Calculated properties

formula; symmetry; case; theory; remark; cell volume per atom [Å3/atom]; measured
TiCl2; Fmm2; +0.5% biaxial strain in the (010) plane; PET-OMat-S+D3(BJ) (machine-learned potential); -; 19.2; -
Ca3Mg; Cmcm, #63; +1.5% uniaxial strain along [001]; MEAM (force field); -; 37.3; -
ScGe3BiTe6; R3m; at 6 GPa; LDA; -; 25.5; -
CoTeCl; C2/m, #12; -; r2SCAN+rVV10; -; 21.5; -
Al2Se3; Imm2, #44; -; r²SCAN; -; 25.3; Al2Se3 (Cc): volume 24.63 Å³/atom (diffraction)
BaNb5O8; P4/m; +1.5% biaxial strain in the (001) plane; r²SCAN; -; 13.2; -
Ga4Al3InAs6P2; Cm, #8; -; GGA-PBEsol; -; 22.8; -
Nb4CdC2As; P-6m2, #187; -; GGA-PBEsol; -; 14.8; -
Cd2NiC10N4O8H14Cl4; P-1, #2; -; LDA; -; 11.1; -
C12H4I4O2S4; P-1; at 8 GPa; r2SCAN+rVV10; -; 13.1; C12H4I4O2S4 (P-1) at ambient pressure: volume 17.76 Å³/atom (300 K, diffraction)
Sc2TiN3; I4/mmm, #139; -; GGA-PBEsol; -; 10.4; -
Ga5AlAs4Sb2; P3m1, #156; +1.2% biaxial strain in the (0001) plane; N12; -; 24.9; -
rock-salt CaO; -; -3.6% biaxial strain in the (110) plane; rigid-ion Morse (force field); -; 13.0; unstrained CaO (Fm-3m): volume 13.92 Å³/atom (298 K, diffraction)
Heusler Co2MnGa; Fm-3m; -0.8% uniaxial strain along [110]; MACE-MPA-0 (machine-learned potential); -; 11.8; -
CaYSeS; P4mm; -; optB88-vdW; -; 23.3; -
Ca4WSnO8; P4/mmm, #123; -; GGA-PBEsol; -; 13.3; -
MnPd; P4/mmm; -; GGA-PBEsol; not the ground state; 14.4; volume 14.84 Å³/atom (diffraction)
GaAl2P3; Cc; +2% uniaxial strain along [100]; LDA; -; 20.3; -
Y6Ga2CN; P4/mmm; -; OFR2; -; 21.6; -
Al2PAs; Pmn21; -; GFN1-xTB (tight binding); -; 21.4; -
ScGeSbTe4; R3m, #160; -; r2SCAN+rVV10; -; 30.2; -
CdSn5Te6; C2/m, #12; +3% biaxial strain in the (001) plane; BEEF-vdW; -; 34.3; -
Cd2Hg4S3Se3; Cm, #8; -2.4% biaxial strain in the (100) plane; GGA-PBEsol; -; 26.6; -
CaLaLiIn; F-43m; -; PET-MAD-S 1.6 (machine-learned potential); -; 28.8; -